Computed values

CaPd2PAs (I4mm), Sn_As, 1 in every 9 substituted by GGA-PBEsol -> substitution energy E_sub 0.41 eV
CaZr4Zn5 (P4/mmm), (101) surface, thickness t = 9.9 Å by PET-OMat-S (machine-learned potential) -> γ_surf 1.35 J m-2
HfZr4CN4 (Imm2) by GGA-PBEsol -> ΔEf -1.75 eV per atom
La2RuNi3Si4 (P-4m2), Cu_Ni (4-fold site), x_Cu = 16.7% by r2SCAN meta-GGA -> DOS within ~0.4 eV of EF 0.497 states/eV per atom
Pd2Au2Bi, (100) film, about 14 Å thick (on the ordered crystal's own axes), with Cu for the outermost Au by GGA-PBEsol -> avg. NN distance rNN 2.672 Å, thickness d from the bottommost to the topmost atom 12.56 Å, substituent–host nearest-neighbor distance in the film 2.503 Å
Zr3CuAl3Ge2 (P-62m), Vac_Al⁰, 27-atom cell, chemical potentials of the pure elements by TM (remark: doubtful: it includes the strain energy of another functional's geometry) -> energy of formation 2.27 eV
VRhSb (F-43m) by SevenNet-0 (machine-learned potential) -> ΔEf -0.32 eV per atom
HgSe (Pnma), two-dimensional structure, layer number N = 1 by SevenNet-l3i5+D3(BJ) (machine-learned potential) -> cleavage energy Ecl 0.46 J m-2
BaIrNiAs2 (I-4m2) by MACE-MPA-0 (machine-learned potential) -> ΔEf -0.61 eV per atom
GeSi3C3Sn (Amm2), As_C (4-fold site), 1 in every 12 substituted by GGA-PBEsol -> DOS within ~0.4 eV of EF 0.148 states/eV per atom
Ba2GeP2 (P21/c), Al_Ge, 1 in every 8 substituted by M11 (remark: doubtful) -> computed widest band gap in the vicinity of the Fermi level 4.394 eV, computed E_gap (HOMO-LUMO) 4.394 eV
Ir3Si (I4/mcm), Pb_Si, 1 in every 8 substituted by TM (remark: doubtful: it includes the strain energy of another functional's geometry) -> substitution energy E_sub 4.34 eV
Hf5S8Se2, sheet by HSE06 hybrid DFT -> CBM depth below vacuum 4.87 eV
Fe3Pt2Pd2Ni3 (P4mm) by MACE-MPA-0 (machine-learned potential) -> ΔEf -0.06 eV per atom
Zr5Si3N (P-31m), neutral Zr vacancy (17-fold site), 54-atom cell, from the pure elements by HSE06 hybrid DFT (remark: doubtful: it includes the strain energy of another functional's geometry) -> energy of formation 4.80 eV
MoO3-II, Zr_Mo, 1 in every 8 substituted by rVV10 -> total spin magnetic moment of the cell 1.902 Bohr magnetons, largest local magnetic moment (spin contribution) 1.049 Bohr magnetons
In3GaP3Sb (Amm2), Ga_i⁰, 32-atom cell, chemical potentials of the pure elements by r2SCAN+D3(BJ) (remark: doubtful: it includes the strain energy of another functional's geometry) -> energy of formation 2.55 eV
PdCu8, (100) surface slab, ~12 Å thick ({110} of the parent cubic lattice), outermost Cu replaced by Au by HSE06 hybrid DFT -> computed band-gap energy 0.00 eV
Ga2AlNAs2 (Cm), (010) surface, 3.7 Å film by MACE-MPA-0 (machine-learned potential) -> γ_surf 0.41 J m-2
La2CuZn4Ga3 (C222), In_Zn (site 3 of 3), 1 in every 12 substituted by r2SCAN+D3(BJ)-ATM -> DOS within ~0.4 eV of EF 0.395 states/eV per atom
ordered Ag3In0.5Al0.5 (P4/mmm), Pt_Ag (next to 8 Ag, 2 Al and 2 In), 1 in every 24 substituted by GGA-PBEsol -> DOS within ~0.4 eV of EF 0.317 states/eV per atom
delafossite CuGaO2, Be_Cu, x_Be = 25% by r2SCAN+rVV10 -> computed widest band gap in the vicinity of the Fermi level 1.064 eV, computed E_gap (HOMO-LUMO) 0.000 eV [experiment: undoped CuGaO2 (R-3m): band gap 2.55 eV (powder, optical absorption)]
HfPdNiAl (P63mc), (11-20) surface, 10.4 Å film by HSE06 hybrid DFT (remark: doubtful: it includes the strain energy of another functional's geometry) -> γ_surf 2.03 J m-2
ordered MgSe0.5Te0.5 (R3m), (11-20) surface, thickness t = 10.9 Å by DFT-LDA -> IP 5.91 eV
RaAs2O6 (P-31m), (10-11) surface, thickness t = 10.4 Å by HISS+SOC -> CBM depth below vacuum 2.67 eV
Sc5As4Se (C2/m), Sb_As (site 2 of 2), 1 in every 12 substituted by r2SCAN meta-GGA -> substitution energy E_sub 1.33 eV
HfTi3Cr3N7 (I4mm), O_N (site 6 of 7), x_O = 7.14% by PBEsol+DMFT (remark: not the ground state) -> largest persistent d-electron local moment in the paramagnet 3.452 Bohr magnetons, instantaneous d-shell moment (maximum over sites) 3.635 Bohr magnetons
Sc3Cu (Immm), (010) surface, thickness t = 9.5 Å by HSE06 hybrid DFT -> computed band-gap energy 0.00 eV
PtCu3 (R-3m), (11-20) surface, thickness t = 6.6 Å by r2SCAN meta-GGA (remark: doubtful: the k-mesh, or the interpolation on it, may be too coarse) -> DOS within ~0.2 eV of EF 0.474 states/eV per atom
Ir4Rh3 (I4/mmm), (101) surface, 8.0 Å film by r2SCAN meta-GGA -> avg. NN distance rNN 2.596 Å, slab thickness between the outermost nuclei 7.360 Å, shortest nearest-neighbor distance 2.560 Å
ordered Sb3Te0.5Se1.5 (Pm) by r2SCAN meta-GGA -> density 6.153 g/cc, avg. NN distance rNN 2.886 Å, a-axis length 7.220 Å, b-axis length 4.166 Å, lattice parameter c 10.34 Å, ∠(a, c) of the conventional cell 108.2 degrees
Ca2Pb3As3O12Br (P63/m) by GGA-PBEsol -> elastic stiffness c33 127.6 GPa, elastic stiffness c44 23.86 GPa, frequency of the highest optical mode at Γ in the computed cell 861.3 cm⁻¹, Poisson's ratio (Voigt–Reuss–Hill average) 0.315, vL (polycrystal) 4.041 km s⁻¹, transverse acoustic velocity vT in polycrystalline form 2.101 km s⁻¹